Computed values

[MACE-MPA-0 (machine-learned potential)] BiHg₂InSr (No. 12), (010)-plane biaxial strain: +2%: volume per atom = 31 Å³ per atom
[optPBE-vdW] Fe₇Ni (No. 47), (001)-plane biaxial strain: -2.25%: net magnetic moment μ = 2.2 Bohr magnetons per atom
[r2SCAN+rVV10] VCo3 (P63/mmc), -2% biaxial strain in the (10-10) plane: volume per atom = 10 Å³ per atom [lab value: unstrained VCo3 (P6/mmm): volume 11.21 Å³/atom (diffraction)]
[HSE] MgMnNb₆ (No. 200): lowest zone-center optical phonon frequency (negative if imaginary) = 105.6 1/cm
[r²SCAN] CN₃Nb₃Ti (No. 160), (101̄0)-plane biaxial strain: -3%: density of states N(E) averaged over approximately E_F ± 0.2 eV = 0.342 states/eV per atom, E(ε) − E(0) = 36.48 meV/atom, half-trace of the in-plane stress tensor (compression negative) = -18.62 GPa
[GFN1-xTB (tight binding)] Cl₄Cu₂Mg (No. 39), P = 1 GPa (remark: doubtful): hole conductivity effective mass (directional harmonic mean) = 5.223 mₑ
[r2SCAN+D3(BJ)] C6H7NO3 (P21/m), at 1.5 GPa: lowest zone-center optical phonon frequency (negative if imaginary) = 66.94 1/cm
[r²SCAN] HgZr₄ (No. 12): volume per atom = 23 Å³ per atom
[GGA-PBEsol] Na2LiCoH6 (Fm-3m): lowest zone-center optical phonon frequency (negative if imaginary) = 182.1 1/cm
[r2SCAN+SOC] Pd₂Sn₂Y (No. 139): theoretical band gap = 0.0 eV
[WC] GeHf₂ (No. 140), (110)-plane biaxial strain: -0.8%: theoretical band gap = 0.0 eV [lab value: unstrained GeHf2 (I4/mcm): band gap 0 eV (metallic, no gap)]
[r2SCAN+rVV10] MgMo₂O₈Zn (No. 3): theoretical minimum direct band gap = 2.729 eV